Simulation summary

DFT-r2SCAN run on Rb2Ca2S3O12 langbeinite finished: volume = 16 Å³ per atom [lab value: volume = 15.46 Å³/atom (293 K, diffraction)]
DFT-r2SCAN run on Al2Ir2Co2MnZr in P-4m2, #115 finished: volume = 14 Å³ per atom
DFT-r2SCAN run on BaMn2Ga9 in P6/mmm finished: volume = 19 Å³ per atom
r2SCAN+U+rVV10 run on RuFe2I8 in C2/m, #12 finished: volume = 36 Å³ per atom
r2SCAN+rVV10 run on HgMg5Br12 in C2/m, #12 finished: volume = 27 Å³ per atom
DFT-r2SCAN run on Ir4Ni2Fe3 in C2/m, #12 finished: volume = 13 Å³ per atom
r2SCAN+rVV10 run on CrSAt in Pmmn, #59 finished: volume = 27 Å³ per atom
DFT-r2SCAN run on In2Ni4GdLa in Pmm2, #25 finished: volume = 19 Å³ per atom
DFT-r2SCAN run on Ni2ZrMg in P4/mmm, #123 finished: volume = 16 Å³ per atom
r2SCAN+rVV10 run on Li2PaSn3Se6 in C2/m finished: volume = 26 Å³ per atom
DFT-r2SCAN run on Ni7As2Te in I4/mmm, #139 finished: volume = 13 Å³ per atom
r2SCAN+rVV10 run on PtBa2Se in P4/mmm, #123 finished: volume = 34 Å³ per atom
DFT-r2SCAN run on Sn4AgRh3Ba2 in P-4m2, #115 finished: volume = 24 Å³ per atom
r2SCAN+U run on PaMnBiO6 in P312, #149 finished: volume = 13 Å³ per atom
DFT-r2SCAN run on Pt2YGe in Cmcm, #63 finished: volume = 18 Å³ per atom
DFT-r2SCAN run on InMg4Ca5 in P4/mmm, #123 finished: volume = 31 Å³ per atom
DFT-r2SCAN run on Ir4Ge5 in P21/m, #11 finished: volume = 16 Å³ per atom
r2SCAN+rVV10 run on Ba3Zr2S7 in P42/mnm finished: volume = 27 Å³ per atom [lab value: volume = 26.32 Å³/atom (153 K, diffraction)]
DFT-r2SCAN run on AlCoNbLi in F-43m, #216 finished: volume = 13 Å³ per atom
r2SCAN+U run on MnYbSi2O7 in C2, #5 finished: volume = 11 Å³ per atom
r2SCAN+U run on V2GaO5 in P-1, #2 finished: volume = 10 Å³ per atom
DFT-r2SCAN run on Ir4LaSrGe4 in P4/mmm, #123 finished: volume = 19 Å³ per atom
DFT-r2SCAN run on spodiosite-type Ca2AsO4Cl finished: volume = 15 Å³ per atom [lab value: volume = 15.52 Å³/atom (diffraction)]
DFT-r2SCAN run on LaAg10Zn2 in Fmmm finished: volume = 18 Å³ per atom